Comparing methods with experiment: lattice constant a

Pd3Ga7 (Im-3m): experiment: 8.76 Å (Ir3Sn7 type); 8.772 Å | calculated: r²SCAN 8.78 Å
MnPt (P4/mmm): experiment: 2.83 Å (diffraction); 2.83 Å (L1_0, primitive tetragonal cell); 2.827 Å (diffraction) | calculated: PBE0 2.876 Å; PBEsol 2.744 Å; r²SCAN0 2.888 Å; LDA 2.713 Å; r²SCAN+D4 2.825 Å
NaS2 (I-42d): experiment: 9.596 Å (tetragonal); 9.597 Å (diffraction) | calculated: PBE+D3(BJ) 9.443 Å; PBE 9.687 Å
PrPtSn (P-62m): experiment: 7.55 Å (Guinier X-ray powder diffraction) | calculated: PBE 7.616 Å
TiP (P63/mmc): experiment: 3.513 Å (TiAs type, 298 K) | calculated: PBEsol 3.454 Å; PBE 3.496 Å; r²SCAN 3.497 Å
Au3Li (Pm-3m): experiment: 3.973 Å (diffraction) | calculated: PBEsol 3.982 Å; r²SCAN 4.024 Å; PBE 4.077 Å
face-centered cubic Sb: experiment: 4.61 Å (diffraction) | calculated: PBEsol 4.715 Å; LDA 4.673 Å
Tm2S3 (Ia-3): experiment: 12.489 Å (diffraction) | calculated: PBE 12.54 Å; HSE06 12.5 Å; LDA 12.24 Å; PBE0 12.5 Å; PBEsol 12.37 Å
SrAgSF (P4/nmm): experiment: 4.059 Å | calculated: PBEsol 4.04 Å; r²SCAN 4.07 Å
antiperovskite Cr3SnN: experiment: 3.974 Å | calculated: PBEsol 3.88 Å
Li2BaMg2Ge2 (R-3m): experiment: 4.607 Å (298 K, diffraction) | calculated: PBEsol 4.563 Å
Ni20B6Sn3 (Fm-3m): experiment: 10.598 Å (diffraction) | calculated: PBE 10.67 Å; r²SCAN 10.59 Å